Calculated properties

Crystal	Space group	Case	Functional	Remark	Result	expt.
trigonal ordered Ga0.5Al0.5P	P3m1	zinc atom occupying an aluminum lattice site, substitution level 1/9	revPBE+D3	doubtful: it includes the strain energy of another functional's geometry	substitution energy 1.2 eV	-
SnSi2CGe2	P3m1	P substituting for C, 1 in 4	DFT-PBEsol	-	calculated electronic gap between occupied and empty levels 0.000 eV	-
monoclinic LiCoF4	P2_1/c	(010) surface, 4.8 Å thick film	DFT-PBE	not the ground state	surface energy 0.3 J/m²	-
cubic ScZrCo4	F-43m	palladium atom occupying a cobalt lattice site, substitution level 1/16	DFT-PBEsol	-	DOS near E_F (about ±0.4 eV) 1.175 states/eV per atom; spin polarization near E_F -34.14 %	-
trigonal Ga3AsSb2	P3m1	(11-20) surface, 8.5 Å thick film	DFT-PBE	doubtful: it includes the strain energy of another functional's geometry	surface energy 0.4 J/m²	-
Fe3Ni2	C2/m	(100) surface, 11.6 Å film	DFT-PBE	-	magnetic moment 1.9 μ_B/atom	-
cubic C	Fd-3m	substitutional fluorine impurity, substitution level 1/32	DFT-PBEsol	-	substitution energy 6.9 eV	-
trigonal Ti3Ta3Al2C4	P3m1	-	DFT-PBEsol	-	formation enthalpy -0.8 eV per atom	-
triclinic ordered In0.5Al1.25Ga0.25O3	P1	-	DFT-PBE	-	formation enthalpy -2.5 eV per atom	-
marcasite FeS2	Pnnm	Cl substituting for S, 1 in 16	DFT-PBE	-	net μ_spin per cell 1.002 Bohr magnetons; largest atomic spin magnetic moment 0.227 Bohr magnetons	-
orthorhombic TiSi	Cmmm	(100) surface, 10.9 Å thick film	PET-OMat-S (machine-learned potential)	-	surface energy 1.5 J/m²	-
hexagonal ScHf3	P6_3/mmc	(0001) surface, 5.0 Å thick film	revPBE	-	DOS near E_F (about ±0.2 eV) 1.772 states/eV per atom	-
orthorhombic BaAg2TiSe4	I222	(001) surface, 4.2 Å thick film	DFT-PBEsol	-	ionization energy 5.6 eV	-
rhombohedral MnBiFe2O6	R3	-	CHGNet 0.3.0 (machine-learned potential)	not the ground state	volume per atom 12 Å^3/atom	-
rhombohedral ordered In0.5Al0.5P	R3m	(11-20) surface, 4.0 Å thick film	DFT-HSE06	-	ionization energy 6.2 eV	-
rhombohedral ordered In0.25Ga0.5Al0.25As	R3m	neutral indium-site vacancy, simulation box of 32 atoms	PBE+D3(BJ)	-	calculated electronic gap between occupied and empty levels 0.000 eV	-
Sb2Ga2YN5	I-4m2	-	DFT-PBEsol	-	DOS near E_F (about ±0.4 eV) 0.315 states/eV per atom	-
rhombohedral ordered SnS1.75Se0.25	R3m	neutral selenium on the tin site (next to 6 S), simulation box of 24 atoms	DFT (LDA)	-	mean radial displacement of the defect's first coordination shell (positive outward) -0.037 Å; largest displacement of a host atom 0.051 Å	-
antiperovskite Ti3InN	-	-	DFT-PBEsol	-	a 4.150 Å; ρ 6.331 g/cc; avg. NN distance r_NN 2.247 Å; mean interatomic distance between titanium and its 2 nearest neighbouring atoms 2.075 Å	a = 4.19 Å (powder), density 6.15 g/cm³ (cubic, X-ray density)
orthorhombic NiGe	-	(001) surface, 11.5 Å thick film	DFT-r2SCAN	-	electron work function 4.5 eV	-
nickeline (NiAs)	P63/mmc	-	DFT-PBE	-	volume per atom 15 Å^3/atom	volume 14.07 Å³/atom (diffraction)
rhombohedral Ga2GeTe	R3m	(11-20) surface, 8.3 Å thick film	MACE-MPA-0 (machine-learned potential)	-	surface energy 0.4 J/m²	-
geikielite (MgTiO3)	-	-	GW (G0W0@PBE)	-	calculated band gap 5.8 eV	band gap 3.7 eV (geikielite)
orthorhombic ZrGeO4	Cmmm	-	DFT-PBE	-	CBM effective mass 0.38 m0	-